rhombohedral TlBiS2 [R-3m] by DFT (PBEsol) => lattice constant a 4.084 Å, lattice constant c 21.740 Å [measured: a = 4.104, c = 21.93 Å (X-ray diffraction)]
defect chalcopyrite ZnGa2Se4 [I-4] by r2SCAN+rVV10 => lattice constant a 5.527 Å, lattice constant c 10.868 Å [measured: a = 5.496, c = 10.99 Å (defect chalcopyrite, 298 K, structure uncertain)]
T′-Nd2CuO4 by r2SCAN+U => lattice constant a 3.957 Å, lattice constant c 12.247 Å [measured: a = 3.944, c = 12.169 Å (tetragonal T' structure, single crystal, neutron diffraction)]
Eu9MgB20O41S2 [P63/m] by DFT (PBEsol) => lattice constant a 8.240 Å, lattice constant c 24.954 Å
cubic Y3Sc2Al3O12 [Ia-3d] by MS2 => lattice constant a 12.323 Å [measured: a = 12.324 Å]
alpha-Sb5O7I by revPBE+D3 => lattice constant a 6.732 Å, lattice constant b 12.483 Å, lattice constant c 13.326 Å, cell angle β 121.19 degrees
hauerite (MnS2) by hybrid DFT (HSE06) => lattice constant a 6.106 Å [measured: a = 6.11 Å (pyrite)]
CoFe2O4 [Imma] by DFT (r2SCAN) => lattice constant a 5.907 Å, lattice constant b 5.868 Å, lattice constant c 8.364 Å
zircon (ZrSiO4) by r2SCANh => lattice constant a 6.608 Å, lattice constant c 5.975 Å [measured: a = 6.604, c = 5.979 Å (zircon, synthetic)]
NaI [Fm-3m] by r2SCAN-L => lattice constant a 6.432 Å [measured: a = 6.47 Å]
orthorhombic NaGe3P3 [Pmc21] by OFR2 => lattice constant a 3.612 Å, lattice constant b 8.327 Å, lattice constant c 10.328 Å [measured: a = 3.628, b = 8.407, c = 10.332 Å (93 K, diffraction, on the paper's own axes)]
monoclinic K3Cr2P3S12 [P21/c] by r2SCAN+D4 => lattice constant a 9.742 Å, lattice constant b 12.058 Å, lattice constant c 19.324 Å, cell angle β 113.72 degrees